formula & space group & case & functional & result & measured \\
\hline
tetragonal BaPd2Ge2 & No. 139 & - & r²SCAN & density 7.39 g/cc; decomposition energy (negative if stable) 29 meV per atom; atomization energy per atom 4.29 eV/atom; D(EF) 0.55 per eV per atom & - \\
tetragonal LiCuO & No. 139 & - & HSE06 & calculated band gap 2.29 eV & - \\
CsRbTlAsTe3 & P213 & (210) surface & r²SCAN+rVV10 & surface formation energy 0.30 J m-2 & - \\
HfZnGa2 & I4/mmm & - & PBEsol & V/N 16.2 Å3/atom & - \\
tetragonal ordered Hg0.5Zn0.5Te & No. 122 & - & r²SCAN & maximum directional lattice thermal conductivity at room temperature from the Boltzmann transport equation with r2SCAN 1.14 W/m-K & - \\
Cs2TeSe2 & Cmc21 & (100) surface & r²SCAN+rVV10 & surface formation energy 0.32 J m-2 & - \\
rhombohedral SnF3 & No. 167 & - & r²SCAN+rVV10, from the Fermi surface & average plasma frequency ωp 3.56 eV & - \\
trigonal Bi4Te & No. 164 & - & PBEsol & V/N 33.5 Å3/atom & - \\
NaCl & P63/mmc & - & r²SCAN & formation energy from the elements -2.07 eV/atom & NaCl (Fm-3m): formation enthalpy = -411 kJ/mol (298 K, thermochemical table) \\
orthorhombic Li3MgV4Co5Ge5 & No. 44 & - & HSE06 & calculated Eg (direct) 1.16 eV & - \\
monoclinic Co3Mn10N13 & No. 12 & - & r²SCAN, harmonic & min ω_opt(Γ) (r2SCAN, < 0 if imaginary) 86 cm⁻¹; highest zone-centre mode frequency from r²SCAN, neglecting LO–TO splitting 493 cm⁻¹; r2SCAN minimum phonon frequency ω_min over cell-doubling modes (< 0 if imaginary) 45 cm⁻¹; r2SCAN imaginary soft-mode frequency (most negative value, 0 if none) 0 cm⁻¹; upper limit of the r2SCAN phonon spectrum 539 cm⁻¹; average phonon frequency (r2SCAN) 322 cm⁻¹ & - \\
ZnGa4Se5 & Cmcm & - & an independent-particle absorption spectrum (r²SCAN, shifted to HSE06's gap) & calculated offset of the absorption edge above Eg 0.20 eV; birefringence (λ = 589 nm) 0.021; refractive index at 589 nm 2.87 & - \\
(101)-oriented orthorhombic Fe2Pd surface & No. 71 & - & r²SCAN & work function φ 4.08 eV & - \\
HfZr2O & Pnna & (113) surface & r²SCAN & surface formation energy 1.89 J m-2 & - \\
tetragonal Cu2ZnTiS4 & No. 82 & temperature: 300, bands: hse06, doping: 19 & r²SCAN's bands fitted to HSE06's (with spin-orbit coupling) & Eg used (HSE06+SOC, < 0 for band overlap) 1.79 eV & - \\
hexagonal RuWN2 & No. 194 & spin-restricted & r²SCAN+rVV10 & V/N 9.9 Å3/atom & - \\
rhombohedral GaAl(BO3)2 & No. 148 & temperature: 300, grain: 20 & r²SCAN & κph ∥ c (300 K, BTE, r2SCAN) 19.68 W/m-K & - \\
orthorhombic beryllium monosulfide & No. 44 & - & r²SCAN & total magnetic moment per atom 0.00 μB/atom & - \\
(021)-oriented monoclinic InGeTe2 surface & No. 14 & - & r²SCAN+rVV10 & work function φ 4.61 eV & - \\
monoclinic Cs2Co2PtTe6 & No. 14 & - & r²SCAN & total magnetic moment per atom 0.00 μB/atom & - \\
orthorhombic K2NiP2 & No. 63 & temperature: 300 & Boltzmann equation in r²SCAN & Tr(κL)/3 (r2SCAN, T = 300 K) 1.61 W/m-K; lowest principal lattice thermal conductivity at room temperature from the phonon Boltzmann equation with r2SCAN force constants 1.13 W/m-K; κL anisotropy (max/min) at room temperature from the r²SCAN phonon BTE 2.00; average phonon linewidth-to-frequency ratio at room temperature from the Boltzmann transport equation with r2SCAN 2.74 %; fraction of the phonon thermal conductivity carried by interband tunneling at room temperature (r2SCAN BTE) 8.67 % & - \\
ScTiRu2 & Fm-3m & (110) surface & PBEsol & work function φ 4.25 eV & - \\
tetragonal Ba2AuP & No. 141 & - & perturbation theory (r²SCAN) & ε∞ used in AMSET 9.6 & - \\
PdPt2Te3 & P63/mmc & (21-30) surface & r²SCAN+rVV10 & work function φ 4.82 eV & - \\